Compound & Space group & System & experimental value & Theory & Remark & Result \\
\hline
Pd5Co & R32, #155 & at 12 GPa & - & PBEsol & - & lattice parameter a 4.604 angstrom; lattice constant c 13.09 angstrom; theoretical density 12.25 g/cc; average nearest-neighbour interatomic distance 2.651 angstrom; shortest Co–neighbor distance in the first coordination shell 2.658 angstrom; maximum first-shell Co–neighbour separation r_max 2.662 angstrom \\
Pd9Fe2Hf & P4/mmm, #123 & +2% biaxial strain in the (110) plane, other dimensions held & - & mTASK & - & net magnetization 0.77 μ_B/atom \\
TlSrO6Cl & P312, #149 & - & - & HSE06 & doubtful: two programs disagree under PBEsol & calculated band gap 2.70 eV \\
Ag3Pt6Ir & P3m1, #156 & - & - & TM & doubtful & DOS within ~0.2 eV of E_F 1.022 states/eV per atom \\
Pt2Re2Se5Te3 & P3m1, #156 & - & - & LDA & - & DOS within ~0.4 eV of E_F 0.688 states/eV per atom; spin polarization near the Fermi level 7.84 % \\
Ni2Co2Fe3Mn3 & P4mm, #99 & - & - & PET-OMat-S (machine-learned potential) & - & ΔH_f 0.02 eV/atom \\
Cr2S3Se & P3m1 & +1% biaxial strain in the (0001) plane & - & r²SCAN+D3(BJ) & - & lattice parameter a 3.104 angstrom; lattice constant c 12.28 angstrom; theoretical density 4.522 g/cc; average nearest-neighbour interatomic distance 2.310 angstrom; shortest Cr–neighbor distance in the first coordination shell 2.283 angstrom; maximum first-shell Cr–neighbour separation r_max 2.401 angstrom \\
C6H8N2O2 & P21/c, #14 & +2% biaxial strain in the (010) plane, other dimensions held & - & rVV10 & - & calculated direct gap E_g,dir 2.222 eV \\
ZnCa4Te5 & R-3m, #166 & - & - & PBEsol & - & conduction-band effective mass 0.44 m_0 \\
Pt3RuZr2Si4 & P-4m2, #115 & at 20 GPa & - & PBEsol & - & mean atomic volume 14.6 Å³ per atom \\
zincblende beryllium sulfide & F-43m, #216 & +0.75% biaxial strain in the (111) plane & - & optPBE-vdW & - & mean atomic volume 14.8 Å³ per atom \\
CdPt4U & F-43m, #216 & - & - & PET-OMat-S (machine-learned potential) & not the ground state & mean atomic volume 18.3 Å³ per atom \\
Cr6AlSi & P4/mmm & - & - & r²SCAN-L & doubtful & ΔH_f -0.10 eV/atom \\
Sb2InSn & P4/mmm, #123 & -1% biaxial strain in the (001) plane & - & r2SCAN & doubtful & E_strain 2.704 meV per atom \\
RbMgIrCl6 & P312 & - & - & DD-r²SCANH & - & strong-absorption onset (α = 10 μm⁻¹) 5.780 eV; reflectance at 589 nm 6.922 %; real refractive index (589 nm) 1.714; extinction coefficient at 589 nm 0.000; real refractive index (193 nm) 1.871; extinction coefficient at 193 nm 0.005 \\
In8N2AsP3Sb2 & C2, #5 & - & - & r2SCAN & - & theoretical density 5.656 g/cc; average nearest-neighbour interatomic distance 2.374 angstrom; lattice parameter a 8.344 angstrom; cell parameter along the b axis 11.45 angstrom; lattice constant c 8.347 angstrom; conventional unit-cell parameter β 90.00 deg \\
hexagonal nickel nitride & - & +3% biaxial strain in the (10-10) plane, other dimensions held & - & r2SCAN & - & average nearest-neighbour interatomic distance 1.885 angstrom; shortest Ni–neighbor distance in the first coordination shell 1.885 angstrom; maximum first-shell Ni–neighbour separation r_max 1.899 angstrom \\
Au2AgPd4 & C2, #5 & C2 order & - & r2SCAN & - & calculated band gap 0.00 eV \\
C20H10N4O2 & P-1, #2 & - & - & r²SCAN+D3(BJ) & - & conduction-band effective mass 2.03 m_0 \\
Al5Ag2 & C2/m, #12 & - & - & OFR2 & - & DOS within ~0.2 eV of E_F 0.375 states/eV per atom \\
C40H42 & P-1, #2 & - & C40H42 (P-1): optical gap 2.47 eV (film, optical absorption onset) & rVV10 & - & calculated direct gap E_g,dir 1.631 eV \\
Co2MoW & P4/mmm, #123 & - & - & MS2 & - & mean atomic volume 12.7 Å³ per atom \\
Mn4MgSe2Te3 & I-4m2, #119 & - & - & PBEsol & - & mean atomic volume 28.4 Å³ per atom \\
Cd3MgSe3Te & P3m1, #156 & - & - & PET-OMAD-S+D3(BJ) (machine-learned potential) & - & ΔH_f -0.58 eV/atom \\
Pd3PtFe2Re4 & P4mm, #99 & on the lattice of Re4Fe2PtNi3 & - & r²SCAN-L & - & net magnetization 0.36 μ_B/atom \\
V2MgO4 & I41/amd, #141 & - & - & BLYP & - & net magnetization 0.00 μ_B/atom \\
AlTaK2O6 & Fm-3m, #225 & -4.5% uniaxial strain along [001] & - & HISS & - & mean atomic volume 11.5 Å³ per atom \\
NbCuO3 & P21/c, #14 & - & - & HSE06 & - & strong-absorption onset (α = 10 μm⁻¹) 2.300 eV; reflectance at 589 nm 28.96 %; real refractive index (589 nm) 3.327; extinction coefficient at 589 nm 0.094; real refractive index (193 nm) 2.595; extinction coefficient at 193 nm 1.144 \\
Li2MgHgN2 & R3m & - & - & PET-OMat-S (machine-learned potential) & - & ΔH_f -0.17 eV/atom \\
Sc5SiSeS3 & Cm, #8 & -2.4% biaxial strain in the (010) plane & - & PBEsol & - & mean atomic volume 17.4 Å³ per atom \\
SnGaAlZnLa & P4mm, #99 & - & - & v2-sregTM & - & DOS within ~0.4 eV of E_F 0.473 states/eV per atom \\
Al3Ir2 & P63/mmc, #194 & at 6 GPa & - & r2SCAN & - & lattice parameter a 3.779 angstrom; theoretical density 9.758 g/cc; average nearest-neighbour interatomic distance 2.467 angstrom; average distance from the Ir site to its 8 nearest neighbors 2.544 angstrom \\